Simulation summary

Compound, Space group, System, Theory, Remark, Result, lab value
VCrGeC, #164, -, r²SCAN, -, bulk modulus 172 GPa, -
alpha-Si3N4, #159, -, HSE06, -, calculated least direct gap 6.20 eV, "optical gap = 5.6 eV (powder, diffuse reflectance edge)"
SrCa3O4, Cmmm, -, r²SCAN, -, calculated band gap 3.97 eV, -
Ca5Bi2Te2S6, #164, -, r2SCAN+rVV10, -, volume 25.9 Å³/atom, -
Mo3B2, P4/mbm, -, r2SCAN+DMFT at 600 K with a fixed double counting, -, "magnetic ions' share of the states at the poorer edge of the gap by DMFT, taken as 0 if there is no gap or a wide band sets it 0.00 %", -
HoNiAl, P-62m, -, r²SCAN, -, formation energy -0.62 eV/atom, -
WRu5Si4 (tungsten ruthenium silicide), #123, (103) facet, r²SCAN, -, work function 4.62 eV, -
CsSnSbTe3, #11, -, QSGW, -, least direct gap by QSGW 1.52 eV, -
MgAl2SiN4, #121, -, r²SCAN, -, volume 10.5 Å³/atom, -
AgRhS2 (silver rhodium sulfide), #160, -, r²SCAN, -, bulk modulus 98 GPa, -
Fe7Al3 intermetallic, #166, "double counting: fixed, bands: pbesol, kelvin: 600", "PBEsol+DMFT at 600 K with a fixed double counting, paramagnetic", -, paramagnet's gap by DMFT 0.0 eV; paramagnet's largest lasting local moment along one axis by DMFT 2.31 μB; largest instantaneous local moment along one axis by DMFT 2.61 μB, -
LaGaO3 (lanthanum gallium oxide), #54, -, r2SCAN+rVV10, -, formation energy -2.91 eV/atom, -
Ga4GeSb2Se, #121, -, r2SCAN+rVV10, -, density 5.39 g/cm³; energy above competing phases 27 meV/atom; cohesive energy 3.31 eV/atom, -
Hf3SiO8, #121, -, r²SCAN, -, net magnetic moment 0.00 μB/atom, -
Ag2GaAlS4, I-4, -, HSE06, -, net magnetic moment 0.00 μB/atom, -
K2NHS2O6, C2/c, -, HSE06, -, calculated least direct gap 7.26 eV, -
ordered CuBSe0.5S1.5, #5, -, r²SCAN, -, bulk modulus 116 GPa, -
K3SbS4, #217, -, derived from AFQMC on cohesion (with the RPA's size correction), -, correlation contribution to the cohesive energy 1.36 eV per atom, -
MgPuO4 (magnesium plutonium oxide), #65, -, r²SCAN, -, shear modulus 64 GPa; Young's modulus 166 GPa, -
Mn2Fe3Al intermetallic, #65, (100) facet, r²SCAN, -, work function 4.07 eV, -
SrIrF6 (strontium iridium fluoride), #148, -, r²SCAN, the magnetic order is undecided, net magnetic moment 0.12 μB/atom, -
MgMo2O4 (magnesium molybdenum oxide), #227, (100) facet, r2SCAN+U, -, surface energy 1.68 J/m2, -
cubic perovskite SrCrO3, Pm-3m, "j: 0.53, double counting: following, bands: r2scan, kelvin: 600", "r2SCAN+DMFT at 600 K with J = 0.53 eV, paramagnetic", -, paramagnet's gap by DMFT 0.0 eV; paramagnet's largest lasting local moment along one axis by DMFT 1.47 μB; largest instantaneous local moment along one axis by DMFT 2.125 μB, -
Th2Zn17-type Sm2Fe15Al2 (10-11) surface, -, -, r²SCAN, -, work function 3.67 eV, -